Simulation summary

Crystal, Space group, Case, Theory, Remark, Result, observed
SrHBr(100) slab, P4/nmm, 8.4 Å film, PBE+D3, doubtful: it includes the strain energy of another functional's geometry, surface energy per unit area 0.59 J m⁻², -
C40 CrSi₂, P6₂22, -, DFT-PBEsol, -, average volume per atom 11.7 Å^3/atom, volume = 12.02 Å³/atom (diffraction)
magnesium telluride MgTe, P6₄22, "(10-10)-oriented surface, 14.2 Å film", HSE06@PBE, -, EA 3.72 eV, -
InB₃N₄, P-43m, -, PET-MAD-S 1.6 (machine-learned potential), -, incompressibility 288 GPa, -
intermetallic Fe₃Co₂Pt, P2/m, -, DFT-PBE, -, electronic density of states near the Fermi level (within about 0.4 eV) 0.840 states/eV per atom; spin polarization near EF -59.80 %; maximum local spin moment 2.869 Bohr magnetons, -
w-BN, P63mc, "(11-20) surface, 8.9 Å film", DFT-PBE, -, EA 2.79 eV, "BN (cubic, F-43m): electron affinity = -0.3 eV"
ScSiGeNbO8, I-4m2, -, MACE-MPA-0+D3(BJ) (machine-learned potential), -, elastic tensor component C44 70.05 GPa; maximum zone-centre phonon frequency ω_max of the modelled cell 975.0 1/cm; ΔE_mix vs. I-4m2 ScSi₂NbO₈ and I-4m2 ScGe₂NbO₈ 3.091 meV/atom; Voigt-Reuss-Hill Poisson ratio ν_VRH 0.331; longitudinal sound speed in the polycrystalline material 8.247 km s⁻¹; aggregate shear-wave velocity VS 4.145 km s⁻¹, -
titanium oxide TiO₂, -, "(001)-oriented film, about 14 Å thick, with S for the outermost O", DFT-HSE06, -, ionization potential 7.87 eV, -
GaAlSb2, R3m, "(11-20) surface, 4.4 Å film", PBE+D3(BJ), -, EA 3.72 eV, -
FeB-type MnB, Pnma, "(001) surface, 4.1 Å film", DFT-PBE, doubtful, avg. NN distance rNN 1.880 Å; film thickness t from the outermost nuclear positions 2.952 Å; separation of the closest pair of atoms 1.656 Å, -
Cd₂PCl(11-20) slab, R3m, 4.3 Å film, revPBE+D3, -, surface energy per unit area 0.36 J m⁻², -
W3MoSi8, Immm, "neutral Si vacancy (site 2 of 3), 36-atom cell", TPSS, -, electronic density of states near the Fermi level (within about 0.4 eV) 0.296 states/eV per atom, -
TiSi, Cmmm, "(010) surface, 8.4 Å film", DFT-r2SCAN, -, electronic density of states near the Fermi level (within about 0.2 eV) 0.734 states/eV per atom, -
WGeSi, I4mm, -, PET-MAD-S 1.6 (machine-learned potential), -, polycrystalline shear modulus in the Voigt-Reuss-Hill approximation 151.5 GPa; VRH-averaged elastic modulus E 358.6 GPa; elastic tensor component C11 347.2 GPa; elastic tensor component C12 108.0 GPa; elastic tensor component C13 95.10 GPa; elastic tensor component C33 412.8 GPa, -
Cd3HgCl5Br3, Cm, -, MACE-MPA-0+D3(BJ) (machine-learned potential), -, average volume per atom 27.1 Å^3/atom, -
TaW2Mo2N5, P-6m2, "C substituting for N (next to 6 W), 20% C", DFT-PBE, -, unit-cell parameter a 2.902 Å; c-axis length 14.30 Å; mean dopant-site bond length (CN = 6) 2.193 Å; relative variation of the volume per atom 0.241 %, -
rock-salt AlAs, Fm-3m, -, PET-OMAD-S (machine-learned potential), -, average volume per atom 18.0 Å^3/atom, AlAs (F-43m): volume = 22.67 Å³/atom (diffraction)
ordered BeI₀.₅Br₁.₅, Cm, -, PBE+D3(BJ), -, average distance between Br and its 2 nearest neighbours 2.190 Å; average distance between I and its 2 nearest neighbours 2.409 Å, -
Al₂B₃N₅, Cm, "zinc on the aluminum site (site 1 of 2), 1 in 6", DFT-PBEsol, doubtful, total spin moment per cell 0.484 Bohr magnetons; maximum local spin moment 0.083 Bohr magnetons, -
scandium indium nitride Sc₂InN₃, P-3m1, "(10-10)-oriented surface, 8.4 Å film", DFT-r2SCAN, -, EA 3.33 eV, -
cadmium mercury zinc telluride Cd₂Hg₃ZnTe₆, P3m1, "neutral mercury vacancy defect (site 3 of 3), 36-atom cell, from the pure elements", DFT (LDA), doubtful, ΔEf 1.37 eV, -
ordered Sc₀.₅Al₀.₅N(110) slab, P4/mmm, 19.3 Å film, DFT-HSE06, -, calculated band gap 2.14 eV, -
Zn₃STe₂(010) slab, Cm, 6.3 Å film, HSE06@PBE, -, calculated band gap 2.39 eV, -
alpha-Sr₂VO₄(001) slab, -, 12.8 Å film, DFT-PBE, -, WF 1.89 eV, -
MgCuP, Pnma, "Se substituting for P, 12.5% Se", DFT-PBE, -, unit-cell parameter a 6.595 Å; b-axis length 3.868 Å; c-axis length 7.246 Å; mean dopant-site bond length (CN = 9) 2.761 Å; relative variation of the volume per atom 2.832 %, -
zirconium tin sulfide ZrSnS₄, Imma, "(110)-oriented surface, 5.1 Å film", DFT-PBEsol, -, EA 5.04 eV, -
MgCd2TeS2, Cc, -, DFT-r2SCAN, -, effective mass of electrons 0.18 mₑ, -
copper cadmium tin oxide Cu₂CdSnO₄, C2/m, "(010)-oriented surface, 8.1 Å film", optB88-vdW, -, EA 4.87 eV, -
ordered Ga₁.₅Al₁.₅As₁.₅Sb₀.₅Bi, Cm, -, DFT-PBE, -, enthalpy of formation -0.19 eV/atom, -
β-ZrNCl, -, "2D slab, 2 layers", vdW-DF-cx, -, cleaving energy 0.25 J m⁻², -
ZrNiAl-type YPdAl, -, -, r²SCAN+rVV10, -, electronic density of states near the Fermi level (within about 0.4 eV) 0.614 states/eV per atom, -
SiC, Imm2, "Ga substituting for Si, under -3% of biaxial strain in the (110) plane, 1 in 16", DFT (LDA), doubtful: it includes the strain energy of another functional's geometry, energy of substitution 2.87 eV, -